Benchmark for UH8C6O6 (P-1)

Volume
- calculated, r²SCAN+rVV10: 10.19 Å³/atom
- calculated, r2SCAN: 11.25 Å³/atom
- experiment: 10.54 Å³/atom (293 K, diffraction)